At the DFT (LDA) level, a (110)-oriented slab of FeCo (roughly 12 Å in thickness, outermost Fe sites occupied by Al) shows a mean distance to the nearest neighbour of 2.348 Å, a height between the outermost atoms of 10.07 Å and a distance from a replaced site to the nearest atom of the rest of the film of 2.409 Å.
According to DFT-r2SCAN, a (101̄0) slab of hexagonal cadmium monosulfide (t_film = 10.7 Å) has a mean distance to the nearest neighbour of 2.490 Å, a distance between the film's outermost nuclei of 8.853 Å and a shortest distance between two atoms of 2.421 Å.
At the DFT-PBEsol level, a (110) slab of ScLuP₂ [P4/mmm] (t_film = 10.9 Å) (remark: doubtful: it includes the strain energy of another functional's geometry) shows a surface energy of 0.90 J/m2.
According to DFT-r2SCAN, HfO2 [P42/nmc] has a volume of 11.1 Å³/atom. Experiment gives HfO2 (P21/c) a volume of 11.53 Å³/atom (diffraction).
According to DFT (LDA), a (112̄0) slab of zinc monoxide (t_film = 6.6 Å) has an ionization energy of 6.54 eV. As measured, ZnO (P63mc) has an ionisation energy of 7.3 eV (n-type, photoelectric emission).
At the DFT-PBEsol level, a neutral C vacancy in Ti3C2Si [P63/mmc] (48-atom cell) shows a mean outward shift of the defect site's first shell of neighbours of 0.058 Å and a largest shift of a host atom of 0.067 Å.
At the vdW-DF-C09 level, a neutral S vacancy in Sn2SSe [R-3m] (32-atom cell, from the pure elements) (remark: doubtful: it includes the strain energy of another functional's geometry) shows a defect formation energy of 2.58 eV.
According to HSE06@PBE, a (101) slab of defect stannite zinc indium selenide (t_film = 15.3 Å) has an ionization energy of 6.42 eV.
According to rev-vdW-DF2, a neutral tungsten-on-selenium antisite defect (W_{Se}) (site 7 of 7) in W₃NbSSe₇ [P3m1] (36 atoms per supercell, pure elements as reference) has a defect formation energy of 4.74 eV.
At the DFT-PBEsol level, a (111)-oriented slab of gold (roughly 12 Å in thickness, outermost Au sites occupied by Fe) shows a density of states within about 0.2 eV of the Fermi level of 1.016 states/eV per atom, a spin polarisation near the Fermi level of -69.00 % and a largest spin moment on one atom of 3.045 μB.
According to DFT-PBEsol, an ultrathin sheet of 3R-moly disulfide [R3m] (3 monolayers) (remark: doubtful) has an ionization energy of 5.36 eV. In experiments on MoS2 (2H monolayer, P63/mmc), the ionisation energy is 6.02 eV (monolayer, UPS).
At the DFT-PBEsol level, the (010) surface of CdCuGe [Ima2] (9.5 Å film) shows a density of states within about 0.2 eV of the Fermi level of 0.395 states/eV per atom.
According to DFT (LDA), Ti₂CN [R3̄m] has a density of states within about 0.4 eV of the Fermi level of 0.317 states/eV per atom.
According to DFT-PBE, a (112̄0) slab of ZrHfCN [P3m1] (t_film = 6.4 Å) has a surface energy of 2.70 J/m2.
At the DFT-PBEsol level, a (101̄0) slab of hexagonal zinc monosulfide (t_film = 6.7 Å) (remark: doubtful: it includes the strain energy of another functional's geometry) shows a surface energy of 0.46 J/m2.
According to HSE06@PBE, ilmenite cadmium metastannate [R3̄] has a theoretical band gap of 2.45 eV. Experiment gives it a band gap of 3.07 eV (ilmenite).
At the AM05 level, a (110)-oriented slab of aluminium arsenide (roughly 10 Å in thickness, outermost As sites occupied by P) shows an electron affinity of 4.57 eV.
According to optB88-vdW, a neutral indium-on-copper antisite defect (In_{Cu}) in Al₃InCu₂ [Fmm2] (36 atoms per supercell, pure elements as reference) (remark: doubtful: it includes the strain energy of another functional's geometry) has a defect formation energy of 1.73 eV.
At the PBE0@PBE level, the (110) surface of ZnCdTe2 [I-42d] (8.9 Å film) shows an electron affinity of 3.00 eV.
According to TPSS, an ultrathin sheet of Al₂SeS has an ionization energy of 6.17 eV.
At the HSE03 level, wurtzite InP [P63mc] shows a theoretical smallest direct gap of 1.151 eV. In the lab, InP (P63mc) shows a band gap of 1.42 eV (nanostructure, 300 K, photoluminescence).
At the EAM (force field) level, gamma-titanium monoaluminide [P4/mmm] shows a volume of 16.7 Å³/atom.
At the DFT (LDA) level, an ultrathin sheet of HfSSe [P2₁/m] (layer count 1) (remark: doubtful: it includes the strain energy of another functional's geometry) shows an energy of formation of -1.46 eV/atom.
At the DFT-PBEsol level, a (110) slab of MoGeSi [I4mm] (t_film = 4.6 Å) shows a density of states within about 0.2 eV of the Fermi level of 0.726 states/eV per atom.
According to MACE-MPA-0 (machine-learned potential), sodium aurate [C2/m] has an energy of formation of -0.90 eV/atom.
According to r2SCAN+rVV10, a (100)-oriented slab of TiHfSi₂ (slab thickness of about 7 Å, surface indexed in the ordered cell) has a density of states within about 0.2 eV of the Fermi level of 0.527 states/eV per atom.
According to DFT-PBE, Hg2SeTe [P3m1] has a lattice constant a of 4.572 Å, a lattice constant c of 7.488 Å, a density of 7.447 g/cm³, a mean distance to the nearest neighbour of 2.760 Å and a shortest distance between two atoms of 2.716 Å.
At the DFT-r2SCAN level, gallium replacing aluminum (Ga_{Al}) (3-fold site) in PbAl₅Ba₅ [P6̄m2] (1-in-15 replacement) shows a density of states within about 0.4 eV of the Fermi level of 0.411 states/eV per atom.
According to DFT-PBE, a (100) slab of Mg₂Li₃ [C2/m] (t_film = 21.6 Å) has a work function of 3.59 eV.
According to B3LYP, Cs₂H₄AsPO₈ [Pm] has a theoretical band gap of 6.15 eV.
At the DFT-PBEsol level, a (0001) slab of elemental ruthenium (t_film = 17.0 Å) shows a density of states within about 0.2 eV of the Fermi level of 0.967 states/eV per atom.
At the DFT-PBEsol level, a neutral Na vacancy in rock-salt NaCl [Fm-3m] (54-atom cell) shows a theoretical widest gap near the Fermi level of 5.041 eV and a theoretical gap between filled and empty levels of 0.000 eV. Measurements on undoped NaCl (Fm-3m) find a band gap of 8.97 eV.